Simulation summary

With DFT-r2SCAN, we obtain for enargite-type copper selenophosphate a theoretical energy gap of 0.34 eV. In the lab, it shows a band gap of 1.35 eV (optical band gap). Calculations on a disordered solid solution of Si0.969C0.031 (Fd-3m) with DFT-HSE06 yield a theoretical energy gap of 1.12 eV.